Computed values

ScAg2 intermetallic (No. 139)
functional: PBE0
volume: 18.8 Å³/atom

tantalum chloride (TaCl5) (No. 12)
functional: BEEF-vdW
lattice constant a: 19.166 Å
lattice constant b: 18.463 Å
lattice constant c: 6.170 Å
cell angle β: 90.86 degrees

demicheleite-(Cl) (BiSCl)
functional: vdW-DF3-opt2
volume: 25.5 Å³/atom
experiment: volume 25.79 Å³/atom (diffraction)

barium gadolinium indium telluride (Ba2GdInTe5) (No. 36)
functional: vdW-DF3-opt2
calculated least direct gap: 0.57 eV

mullite-type Bi2Ga4O9
functional: PBE+D3
elastic constant C33: 198 GPa
elastic constant C44: 61.0 GPa
elastic constant C66: 69.1 GPa

neodymium nickel boride (Nd3Ni13B2) (No. 191)
functional: r²SCAN+rVV10
volume: 12.8 Å³/atom
experiment: volume 13.14 Å³/atom (diffraction)

2H-SnS2 (No. 164)
functional: optB88-vdW
isotropic shear modulus: 20.9 GPa
isotropic Young's modulus: 52.0 GPa
isotropic Poisson's ratio: 0.246
elastic constant C11: 119 GPa
elastic constant C12: 32.3 GPa
elastic constant C13: 13.7 GPa

Na2Ti2As2O (No. 139)
functional: RPBE
lattice constant a: 4.115 Å
lattice constant c: 15.618 Å
experiment: a = 4.079, c = 15.316 Å (anti-K2NiF4 type, 280 K, powder neutron diffraction)

YPtSb (F-43m)
functional: DFT-PBE
volume: 24.2 Å³/atom
experiment: volume 23.05 Å³/atom (diffraction)

A15 Cr3Ir
functional: RPBE
remark: in its own antiferromagnetic order
net moment: 0.00 μB/atom

millerite (NiS) (R3m)
functional: r²SCANh
energy of formation: -0.55 eV/atom
experiment: formation enthalpy -82 kJ/mol (millerite, 298.15 K)

lithium magnesium vanadium oxide (LiMgVO4) (No. 63)
functional: DFT-HSE06
static permittivity: 9.2
experiment: static permittivity 9.1 (microwave dielectric measurement)

Ca3Fe2Si3O12 (No. 230)
functional: r²SCAN+D4
lattice constant a: 12.035 Å
experiment: a = 12.048 Å (garnet, 298 K, X-ray diffraction)

strontium gallium oxide (SrGa2O4) (No. 14)
functional: PBE0
lattice constant a: 8.404 Å
lattice constant b: 9.015 Å
lattice constant c: 10.714 Å
cell angle β: 94.12 degrees

antigorite m = 17 (Mg48Si34O85(OH)62)
functional: PBE0
volume: 10.1 Å³/atom

3C-SiC
functional: DFT-PBE
static permittivity: 10.4
experiment: static permittivity 10 (3C)